Crystal  Symmetry  System  Theory  Remark  Result  experimental value
Sc₃Rh₃Ge₂Si  P-62m, No. 189  -  vdW-DF2  -  near-Fermi-level density of states (DOS, window half-width ≈ 0.2 eV) 0.397 states/eV per atom  -
Ca₂Au₂SeTeF₂  P4mm, No. 99  -  HISS  -  lowest zone-centre optic mode frequency (negative when imaginary) -56.91 1/cm  -
Zr2TiNbN4  P3m1  -  PET-OMat-S (machine-learned potential)  without LO-TO splitting  maximum zone-center phonon frequency (no LO-TO splitting) 647 1/cm  -
B3 MgS  -  -  rev-vdW-DF2  -  calculated min. direct gap 3.383 eV  -
thallium iridium telluride TlIrTe₂  P-3m1, No. 164  -  SG4  -  volume 27 Å3/atom  -
strontium mercury silicide SrHgSi  P6₃/mmc, No. 194  +1.6% uniaxial strain parallel to [0001]  r2SCAN  -  lowest zone-centre optic mode frequency (negative when imaginary) 49.97 1/cm  -
YSc2InN4  Cmmm  +0.5% biaxial strain in the (001) plane  PET-OMAD-S (machine-learned potential)  without LO-TO splitting  maximum zone-center phonon frequency (no LO-TO splitting) 618 1/cm  -
MgGa₂SiN₄  I-42m, No. 121  (001) biaxial strain, ε = +1.5%  r2SCAN  without LO-TO splitting  maximum zone-center phonon frequency (no LO-TO splitting) 800 1/cm  -
titanium tungsten carbide Ti₂W₂C₃  I4/mmm, No. 139  -  PET-OMat-S (machine-learned potential)  -  volume 12 Å3/atom  -
barium strontium gold oxide Ba₂SrAu₃O₆  C2/m, No. 12  -  mBEEF  -  near-Fermi-level density of states (DOS, window half-width ≈ 0.4 eV) 1.152 states/eV per atom  -
Sn₃STe₂  Cm, No. 8  -  HSE06  -  calculated Eg 0.4 eV  -
RbBaCO₃F  P-6m2, No. 187  -  LDA  without LO-TO splitting  maximum zone-center phonon frequency (no LO-TO splitting) 1427 1/cm  -
NbV₂SiC₄  P3m1, No. 156  -  r2SCAN  without LO-TO splitting  maximum zone-center phonon frequency (no LO-TO splitting) 749 1/cm  -
CaZnSi₂N₄  I-4, No. 82  -  WC  doubtful  direction-averaged hole mass mh (harmonic mean) 3.056 m_e  -
MgPtIn  F-43m  -  optPBE-vdW  -  near-Fermi-level density of states (DOS, window half-width ≈ 0.2 eV) 0.464 states/eV per atom; ⟨vF⟩ 8.561 10⁵ m/s; Voigt–Reuss–Hill shear modulus 20.55 GPa; Young's modulus (Voigt–Reuss–Hill average) 56.84 GPa; elastic stiffness coefficient c11 110.3 GPa; elastic stiffness coefficient c12 66.24 GPa  -
POFCl₂  P2₁/c, No. 14  6 GPa  evGW0@PBEsol  -  calculated min. direct gap 9.048 eV  -
manganese arsenide Mn₂As  P4/nmm, No. 129  -  PBEsol+DMFT  -  largest paramagnetic-state d-shell local moment at long times 3.658 Bohr magnetons; highest instantaneous on-site magnetic moment of the d electrons 3.786 Bohr magnetons  -
ordered Hg₀.₇₅Zn₀.₂₅Se₀.₅Te₀.₅  Amm2, No. 38  -  LDA  doubtful: it includes the strain energy of another functional's geometry  ΔEf -0.2 eV per atom  -
iron phosphide FeP₄  C222₁, No. 20  -  r2SCAN  -  volume 14 Å3/atom  volume = 14.13 Å³/atom (diffraction)
CrSiTe3  R-3  -  HSE06+D3(BJ)  -  ΔEf -0.4 eV per atom  -
barium iron carbide BaFe₂C₂  I4/mmm, No. 139  (001) biaxial strain, ε = -3%  r2SCAN  -  relative change in the (001) interplanar spacing 2.212 %  -
strontium iridium iron germanide SrIrFeGe₂  F222, No. 22  -  PBEsol  doubtful: it relaxed to a cell whose proportions differ from the given one's by over 8%  volume 18 Å3/atom  -
Cu5Sn  P2/m  -  r2SCAN  -  volume 13 Å3/atom  -
Y-Pt-Cu compound Y₂PtCu  P4/mmm, No. 123  -  HSE06  -  calculated Eg 0.0 eV  -